Simulation summary

IrO(OH) in Pmn2_1 by r²SCAN+rVV10 -> V/N 8.4 A^3/atom
Cs2RhO3 in Immm by r²SCAN+rVV10 -> V/N 21.0 A^3/atom
VMnPd2 in I4/mmm by r²SCAN -> V/N 14.5 A^3/atom
AlP in Cmc2_1 by HSEsol -> V/N 20.8 A^3/atom
LaRhSb in P63/mmc by r²SCAN -> V/N 25.1 A^3/atom
CuCrF8 in P-1 by r²SCAN+U -> V/N 13.2 A^3/atom
MgMnS2 in R-3m by r²SCAN -> V/N 17.6 A^3/atom
Cs2BaSrCl6 in Fm-3m by r²SCAN -> V/N 39.5 A^3/atom
B2 HfCo by r²SCAN+rVV10 -> V/N 15.7 A^3/atom; vs expt.: volume = 15.84 Å³/atom (diffraction)
Cs2SrBr2Cl2 in I4/mmm by HSEsol -> V/N 40.1 A^3/atom
RbNa2PtAu in I4mm by r²SCAN -> V/N 27.8 A^3/atom
LiMnCr3S6 in C2 by r²SCAN -> V/N 17.2 A^3/atom